crystal & symmetry & case & theory & remark & result & expt. \\
\hline
bcc Sr (001) surface & - & 21.0 Å film & DFT (r2SCAN) & doubtful & DOS near E_F (about ±0.2 eV) 1.563 states/eV per atom & - \\
Nb4C3Si MAX phase & - & antimony-on-silicon substitution, 16.7% Sb & DFT-PBEsol & - & lattice constant a 3.156 Å; cell parameter along the c axis 23.10 Å; average nearest-neighbor distance at the 6-coordinate dopant site 2.813 Å; per-atom volume change ΔV/V_0 1.328 % & - \\
GaAl2As3 (010) surface & Imm2 & 12.1 Å film & DFT (r2SCAN) & - & surface formation energy 0.88 J m-2 & - \\
Ga4Te2SeS & - & germanium-on-gallium substitution (next to 1 Ga, 1 S and 2 Te) in a sheet, 25% Ge & DFT (LDA) & - & work function φ 4.00 eV & - \\
In4AlGa3Se4Te4 & - & ultrathin sheet & PW91 & doubtful: it includes the strain energy of another functional's geometry & ΔE_f -0.41 eV atom⁻¹ & - \\
TaIrCo2 & P4/mmm & neutral tantalum vacancy, 32-atom cell & DFT (r2SCAN) & - & DOS near E_F (about ±0.4 eV) 0.905 states/eV per atom & - \\
Cd2Be2S3Te & P3m1 & neutral sulfur vacancy (next to 1 Be), 32-atom cell, from the pure elements & AM05 & doubtful: it includes the strain energy of another functional's geometry & energy of formation 2.00 eV & - \\
Sr2ZnN2 & I4/mmm & - & hybrid DFT (HSE06) & - & calculated widest band gap in the vicinity of the Fermi level 1.653 eV; calculated E_gap (HOMO-LUMO) 1.653 eV & - \\
Hf2PtCu (110) surface & P4/mmm & 7.0 Å film & DFT (r2SCAN) & - & surface formation energy 1.76 J m-2 & - \\
HfSeTe & P3m1 & sheet, 3 layers & DFT-PBE & - & DOS near E_F (about ±0.2 eV) 0.172 states/eV per atom & - \\
zincblende CdO (110) surface & - & 7.1 Å film & DFT-PBE & - & ionization energy 5.66 eV & - \\
portlandite CaH2O2 & - & ultrathin sheet, 2 layers & r2SCAN+D3(BJ) & - & ionization energy 5.12 eV & - \\
ordered Si2.5Ge0.5C2 & Cm & phosphorus-on-silicon substitution (site 3 of 5), 1 in 15 & DFT-PBEsol & - & energy of substitution 1.33 eV & - \\
SnGeSb4Se4Te4 & Cm & - & rVV10 & - & alloy formation enthalpy from the R3m parent compounds GeSb2Se2Te2 and SnSb2Se2Te2 0.729 meV atom⁻¹ & - \\
cubic Na3Bi & - & neutral sodium vacancy (next to 4 Bi and 4 Na), 32-atom cell, Bi-rich & DFT (LDA) & doubtful: it includes the strain energy of another functional's geometry & energy of formation 0.18 eV & - \\
Li15Si4 & I-43d & arsenic-on-silicon substitution, 1 in 8 & DFT-PBE & doubtful: it includes the strain energy of another functional's geometry & energy of substitution -1.97 eV & - \\
Sr2ZrTiO6 & I4/m & neutral oxygen vacancy (6-fold site), 30-atom cell, from the pure elements & DFT-PBEsol & - & energy of formation 6.26 eV & - \\
KNaH2S2 & Pm & - & PBE0+D3(BJ) & - & calculated band gap E_g 4.82 eV & - \\
CdZn2S2Te & P3m1 & chlorine-on-sulfur substitution (site 1 of 4), 1 in 12 & DFT-PBE & doubtful: it includes the strain energy of another functional's geometry & energy of substitution 0.63 eV & - \\
Zn3S2Se & Cm & - & DFT-PBEsol & - & volume 20.2 Å³/atom & - \\
orthorhombic GeSe & - & - & PBE0@PBE & - & calculated band gap E_g 1.84 eV & band gap = 1.08 eV (powder, optical reflectance) \\
SiGe & R3m & neutral Ge vacancy (next to 1 Ge and 3 Si), 32-atom cell & DFT (r2SCAN) & doubtful: the moment doesn't fit the electron count, so bands are partly filled on this k-mesh & calculated E_gap (HOMO-LUMO) 0.000 eV & - \\
Li2TaNbO6 & R-3 & tungsten-on-niobium substitution, 1 in 4 & DFT-PBE & doubtful & total spin moment per cell 0.001 μ_B; maximum local spin moment 0.000 μ_B & - \\
In3P2As (010) surface & Imm2 & 6.3 Å film & PW91 & doubtful: it includes the strain energy of another functional's geometry & surface formation energy 0.66 J m-2 & - \\
ordered Sn0.2Si0.3Ge0.5 & Cm & arsenic-on-germanium substitution (site 2 of 5), 1 in 15 & DFT (LDA) & - & calculated E_gap (HOMO-LUMO) 0.000 eV & - \\
WMoS4 & Cm & - & PBE+D3(BJ) & - & ΔE_f -0.98 eV atom⁻¹ & - \\
KSbO2 (001) surface & C2/c & 6.9 Å film & hybrid DFT (HSE06) & - & calculated band gap E_g 2.91 eV & - \\
ordered Sn0.125Si0.375Ge0.5 & P-43m & - & LAK & doubtful: it includes the strain energy of another functional's geometry & alloy formation enthalpy from the F-43m parent compounds SiGe and SnGe 55.02 meV atom⁻¹ & - \\
Si2GeN4 & Fd-3m & - & PET-OMAD-S (machine-learned potential) & - & alloy formation enthalpy from the Fd-3m parent compounds Si3N4 and Ge3N4 -51.32 meV atom⁻¹ & - \\
CuAl5 & Cmmm & neutral copper vacancy, 36-atom cell, Al-rich & SevenNet-0 (machine-learned potential) & - & energy of formation 0.48 eV & - \\
InGaSSe & P63mc & - & rVV10 & - & calculated band gap E_g 0.45 eV & - \\
CSi3 & P3m1 & arsenic-on-silicon substitution (next to 1 C), 1 in 27 & DFT (r2SCAN) & - & DOS near E_F (about ±0.4 eV) 0.188 states/eV per atom & - \\